## Sr2CdO3 (Immm), neutral Cu interstitial, 30-atom cell
GGA-PBEsol results
calculated largest eigenvalue gap in the neighborhood of the Fermi level: 1.820 eV
calculated ε(lowest unoccupied) − ε(highest occupied): 0.000 eV

## CuH6N2Br (C2/c)
r²SCAN0 results
calculated largest eigenvalue gap in the neighborhood of the Fermi level: 4.433 eV
calculated ε(lowest unoccupied) − ε(highest occupied): 4.433 eV

## Dion–Jacobson layered perovskite BiCsNb2O7, neutral native O interstitial (O(i)), 44-atom cell
HSE results
calculated largest eigenvalue gap in the neighborhood of the Fermi level: 3.781 eV
calculated ε(lowest unoccupied) − ε(highest occupied): 3.781 eV

## As4Ga7P3 (R3m, No. 160), Se on the As site (Se(As)) (site 3 of 4), 6.25% Se
AM05 results
calculated largest eigenvalue gap in the neighborhood of the Fermi level: 0.596 eV
calculated ε(lowest unoccupied) − ε(highest occupied): 0.000 eV

## GeSb2Te4 (R3m), Na substituting for Sb (site 2 of 2), 1 in 8
rVV10 results
calculated largest eigenvalue gap in the neighborhood of the Fermi level: 0.296 eV
calculated ε(lowest unoccupied) − ε(highest occupied): 0.000 eV

## Al4InP3Sb2 (R3m, No. 160), Sn on the In site (Sn(In)), 1 in 4
HSE results
calculated largest eigenvalue gap in the neighborhood of the Fermi level: 0.597 eV
calculated ε(lowest unoccupied) − ε(highest occupied): 0.000 eV

## LaO4Ta (Cmc21, No. 36), Sn on the Ta site (Sn(Ta)), 1 in 4
r²SCAN+D3(BJ)-ATM results
calculated largest eigenvalue gap in the neighborhood of the Fermi level: 3.142 eV
calculated ε(lowest unoccupied) − ε(highest occupied): 0.830 eV

## Bi2O7Sr2 (Imma, No. 74)
GGA-PBEsol results
calculated largest eigenvalue gap in the neighborhood of the Fermi level: 0.355 eV
calculated ε(lowest unoccupied) − ε(highest occupied): 0.355 eV

## GaIn7S3Se5 (P3m1, No. 156), Sb on the S site (Sb(S)) (site 3 of 3), 1 in 12
mBEEF results
calculated largest eigenvalue gap in the neighborhood of the Fermi level: 0.329 eV
calculated ε(lowest unoccupied) − ε(highest occupied): 0.000 eV

## Pb3Zr2TiO9 (Cm), Ag substituting for Pb (7-fold site), 1 in 9
RS-DDH results
calculated largest eigenvalue gap in the neighborhood of the Fermi level: 2.887 eV
calculated ε(lowest unoccupied) − ε(highest occupied): 1.475 eV
net spin magnetic moment per cell: 1 Bohr magnetons
largest atomic spin magnetic moment: 0.313 Bohr magnetons

## PbB4O7 (Pmn21)
B3PW91 results
calculated largest eigenvalue gap in the neighborhood of the Fermi level: 5.978 eV
calculated ε(lowest unoccupied) − ε(highest occupied): 5.978 eV

## Pt3Si3Ti2Zr (P3m1, No. 156), As on the Si site (As(Si)) (site 1 of 3), 1 in 12
HSE results
calculated largest eigenvalue gap in the neighborhood of the Fermi level: 1.637 eV
calculated ε(lowest unoccupied) − ε(highest occupied): 0.000 eV

## orthorhombic GeN2Zn (Pna21, No. 33), Ag on the Zn site (Ag(Zn)), 1 in 8
HSE results
calculated largest eigenvalue gap in the neighborhood of the Fermi level: 1.823 eV
calculated ε(lowest unoccupied) − ε(highest occupied): 0.528 eV
net spin magnetic moment per cell: 1 Bohr magnetons
largest atomic spin magnetic moment: 0.305 Bohr magnetons
measured: undoped GeN2Zn (Pna21): band gap 3.2 eV (powder, diffuse reflectance at room temperature)

## HfS2Se2Zr, Te on the S site (Te(S)) (next to 2 Hf and 1 Zr) in a sheet, 1 in 12
HSE results
calculated largest eigenvalue gap in the neighborhood of the Fermi level: 1.480 eV
calculated ε(lowest unoccupied) − ε(highest occupied): 1.480 eV

## 2H-Si, Pt at a substitutional site (Pt(Si)), 1 in 48
HSEsol results
remark: doubtful: the step to a band edge, which was taken from another method's bands, may not hold here
calculated largest eigenvalue gap in the neighborhood of the Fermi level: 0.602 eV
calculated ε(lowest unoccupied) − ε(highest occupied): 0.602 eV
measured: undoped Si (4H, P63/mmc): optical gap 1.2 eV (single crystal)

## Ca2SeTe (P4/mmm, No. 123), neutral Te-on-Se antisite defect (Te(Se)), 32-atom cell
HSE results
calculated largest eigenvalue gap in the neighborhood of the Fermi level: 2.512 eV
calculated ε(lowest unoccupied) − ε(highest occupied): 2.512 eV